First-principles data

Compound  Symmetry  Case  Theory  Remark  Result  measured
Ga5Al3Se5S3  P3m1  -  HSE06+D3(BJ)  -  calculated minimum direct band gap 2.319 eV  -
In₄Ga₄Se₇Te  P3m1  -  rev-vdW-DF2  doubtful: the gap is so narrow that the bands may be crossed or inverted  calculated minimum direct band gap 0.110 eV  -
Ba2Ca2PBiS  I4mm  -  vdW-DF  -  calculated minimum direct band gap 0.771 eV  -
SrBi₂S₆  P3̄1m  -  MN12-SX  -  calculated minimum direct band gap 0.815 eV  -
BaPbHf₂O₆  Pmm2  +4.5% shear, axes [001] and [010]  HSE06@PBE  -  calculated minimum direct band gap 4.962 eV  -
InN  P6₃/mmc  -  hybrid DFT (HSE06)  -  calculated minimum direct band gap 0.325 eV  InN (P63mc): band gap = 0.7 eV (300 K, direct)
C28H18P6  P-1  -  MVS  -  calculated minimum direct band gap 1.580 eV  -
gahnite (ZnAl₂O₄)  -  +4.5% shear, axes [001] and [110]  QSGW  -  calculated minimum direct band gap 7.763 eV  -
MgZnSeTe  R3m  -  evGW0@r²SCAN  -  calculated minimum direct band gap 2.095 eV  -
InGa₄P₂As₃  Imm2  under biaxial strain of -3% in the (001) plane  hybrid DFT (HSE06)  -  calculated minimum direct band gap 1.596 eV; strain energy per atom 17.03 meV/atom; ⟨σ_∥⟩ (tension positive) -4.035 GPa  -
TlCu₂InCl₆  R3̄  [112̄0] axis strained uniaxially by -1.5%  hybrid DFT (HSE06)  -  calculated minimum direct band gap 2.890 eV; strain energy per atom 0.350 meV/atom; σ (uniaxial, tension positive) -0.221 GPa  -
Ge5H10N2Te2  C2/c  at 6 GPa  hybrid DFT (HSE06)  -  calculated minimum direct band gap 2.643 eV; hole conductivity effective mass (directional harmonic mean) 0.971 m₀  -
CuPS₃  P4₂/mnm  -  N12-SX  -  calculated minimum direct band gap 2.532 eV  band gap = 2.2 eV (298 K, UV-vis diffuse reflectance)
C5H5BO4  P21/c  -1.2% biaxial strain in the (001) plane  HSE06+D3(BJ)  -  calculated minimum direct band gap 3.681 eV; hole conductivity effective mass (directional harmonic mean) 2.445 m₀  -
OCl₂  I4₁/amd  at 1 gigapascals  HSEsol  -  calculated minimum direct band gap 3.020 eV  -
HfZrSnSe₆  P312  -  hybrid DFT (HSE06)  -  calculated minimum direct band gap 0.942 eV  -